HISS predicts that a (110) slab of La2AgCu intermetallic in P4/mmm, tetragonal (5.2-Å-thick slab) has a work function φ of 2.75 eV.
r²SCAN+D3(BJ) predicts that ruthenium iodide (RuI3) in P6_3/mcm, hexagonal has a cell parameter a of 7.000 Å and a length of lattice vector c of 6.157 Å. Measurements on it find a = 6.982, c = 6.231 Å (powder).